Calculated properties

At the DFT (PBEsol) level, Ge₃N₄ [No. 220] shows a unit cell dimension a of 6.813 Å, a ρ of 5.753 g cm⁻³, a mean NN distance of 1.849 Å, a shortest N–neighbor distance in the first coordination shell of 1.849 Å and a longest center-to-vertex distance in the N coordination polyhedron of 1.849 Å. As measured, Ge3N4 (rhombohedral, R-3) has a density of 5.25 g/cm³ (pycnometry). According to GFN1-xTB (tight binding), zincblende GaP has a cell volume per atom of 23 A^3/atom. Measurements on it find a volume of 20.24 Å³/atom (diffraction). At the PBE+D3(BJ) level, beta-GaS [No. 194] (+1.5% uniaxial strain along [1-100]) shows a unit cell dimension a of 3.624 Å, a lattice parameter c of 15.37 Å, a ρ of 3.902 g cm⁻³, a mean NN distance of 2.343 Å, a shortest S–neighbor distance in the first coordination shell of 2.343 Å and a longest center-to-vertex distance in the S coordination polyhedron of 2.353 Å. Measurements on unstrained GaS (GaS type, P63/mmc) find a = 3.585 Å. Measurements on unstrained GaS (hexagonal (lamellar), P63/mmc) find a density of 3.86 g/cm³. At the MACE-MPA-0 (machine-learned potential) level, PbGeSi₁₄ [No. 111] shows a single-crystal elastic constant C44 of 49.53 GPa. At the DFT (PBE) level, Sn₂Ga₂Ni₃ [No. 8] shows a cell volume per atom of 17 A^3/atom. At the PET-OMAD-S (machine-learned potential) level, GeSiN₂O [No. 4] (-0.75% biaxial strain in the (100) plane) shows a cell volume per atom of 13 A^3/atom. At the SevenNet-0 (machine-learned potential) level, VNbLu₂O₈ [No. 82] shows a B_0 of 144 GPa. At the SevenNet-l3i5 (machine-learned potential) level, BiPdYb [No. 216] shows a cell volume per atom of 26 A^3/atom. According to GLLB-SC, Al₃YO₆ [No. 12] (remark: doubtful) has a hole effective mass m_h* harmonically averaged over directions of 2.070 m_e. According to RPBE, Cu₂ClI [No. 166] (remark: doubtful: so small a gap may close between the k-points) has a calculated E_gap of 0.1 eV. At the DFT (PBE) level, MgCo6Ge6 [P6/mmm] (+0.5% biaxial strain in the (10-10) plane) shows a DOS within ~0.4 eV of E_F of 0.613 states/eV per atom, an E(ε) − E(0) of 0.785 meV per atom and a half-trace of the in-plane stress tensor (compression negative) of 1.732 GPa. According to r2SCAN meta-GGA, an atomically thin sheet of SbAsSe₂Te (remark: doubtful) has an IP of 5.6 eV. At the DFT (PBEsol) level, InB₂AlP₄ [No. 38] (+2% uniaxial strain along [001]) shows an E(ε) − E(0) of 3.624 meV per atom and a uniaxial stress (tension positive) of 3.571 GPa. According to SevenNet-l3i5 (machine-learned potential), α-MnS (remark: not the ground state) has a cell volume per atom of 17 A^3/atom. In the lab, MnS (Fm-3m) shows a volume of 17.82 Å³/atom (diffraction). According to DFT (PBE), NiCo₂Ir [No. 156] has a magnetization M of 1.1 μB/atom. According to DFT (PBEsol), Ta₂ScLuO₈ [No. 3] (-2.25% biaxial strain in the (001) plane, other dimensions held) has a mean NN distance of 1.944 Å, a shortest Sc–neighbor distance in the first coordination shell of 2.065 Å and a longest center-to-vertex distance in the Sc coordination polyhedron of 2.141 Å. At the DFT (PBE) level, AlScMgO₄ [No. 160] (remark: without LO-TO splitting) shows a highest-frequency Γ mode without LO–TO splitting of 701 1/cm. As measured, AlScMgO4 (alloy, R-3m) has a highest zone-centre phonon of 840 cm⁻¹ (polarised Raman scattering). At the GW (G₀W₀@PBE) level, tetragonal GeO₂ shows a calculated minimum direct band gap of 2.741 eV. Experimentally, it has a band gap of 4.68 eV (rutile, 10 K, optical absorption). At the revPBE+D3(BJ) level, Zn₄CdSSe₄ [No. 160] (remark: doubtful: it includes the strain energy of another functional's geometry) shows a ΔE_f of -0.6 eV per atom. According to PBE+D3, BCT-ZnO has a calculated E_gap of 0.8 eV. Measurements on ZnO (phase not stated) find a band gap of 3.37 eV (direct, bulk, approximate). At the HSE06 hybrid DFT level, RbPbI3 [Cmcm] shows a calculated minimum direct band gap of 3.085 eV. According to PET-MAD-S 1.6 (machine-learned potential), TiZrO₄ [No. 115] has a frequency of the lowest Γ-point optical mode (negative values denote imaginary frequencies) of -157.5 1/cm. At the DFT (PBE) level, Al₅Nb [No. 182] (remark: without LO-TO splitting) shows a highest-frequency Γ mode without LO–TO splitting of 359 1/cm. At the PBE+D3(BJ) level, CsMgF3 [Pm-3m] (-3% uniaxial strain along [111]) shows a hole effective mass m_h* harmonically averaged over directions of 1.235 m_e, an E(ε) − E(0) of 5.812 meV per atom and a uniaxial stress (tension positive) of -3.868 GPa.